First-principles data

r2SCAN0 run on Mg16Si7PoO32 in P-43m finished: calculated VBM–CBM gap = 6.2 eV
r2SCANh run on CdSe3I2 in P-1 finished: volume = 37 Å^3/atom
HSE06 run on NaGa2Hf2N5 in P63mc finished: calculated VBM–CBM gap = 2.0 eV
r2SCAN+rVV10 run on Sr4O3 in Pm-3m finished: ρ = 4.67 g/cm^3, formation energy ΔE_cp relative to the most competing phases = 121 meV/atom, cohesive energy per atom = 4.82 eV/atom, density of states at the Fermi level = 0.12 per eV per atom
r2SCAN run on TcSi23O48 in C2 finished: shear elastic modulus = 34 GPa, Young's modulus (Y) = 77 GPa
r2SCAN run on Tl2OsO5 in P21/c finished: shear elastic modulus = 10 GPa, Young's modulus (Y) = 25 GPa
r2SCAN run on TaPd3 in Pmmn finished: volume = 15 Å^3/atom [lab value: TaPd3 (I4/mmm): volume 15.01 Å³/atom (diffraction)]
HSE06 run on Ca3Cu12SnO16 in C2/m finished: ΔE_f = -1.1 eV/atom
the study of adsorption in HSE06 (starting from r2SCAN's structures) run on Ag5Al (0001) in P-62m (remark: on one of two sides that nearly tie) finished: ΔE_ads(CO) at the HSE06 level = -0.15 eV, atomic hydrogen adsorption energy minus CO adsorption energy with the HSE06 hybrid functional = 0.06 eV
r2SCAN+U run on SrCa15YCu31O64 in P1 finished: ΔE_f = -1.5 eV/atom
r2SCAN+rVV10 run on Sn5Se8 in R-3m finished: ΔE_f = -0.4 eV/atom
r2SCAN+rVV10 run on Cs2Sr2HfTi2O8F2 in Fmm2 finished: total magnetic moment per atom = 0.0 Bohr magnetons per atom
r2SCAN+rVV10 run on CaO2 (511) in Pa-3 (remark: may be polar) finished: surface energy per unit area = 1.1 J/m^2
r2SCAN run on PdZn15P32 in P1 finished: calculated VBM–CBM gap = 0.2 eV
r2SCAN run on CaZn2N2 in P-3m1, neutral V_N defect, N-rich finished: defect formation energy = 2.2 eV
r2SCAN run on Mg2CuZn3 in P63/mmc finished: volume = 15 Å^3/atom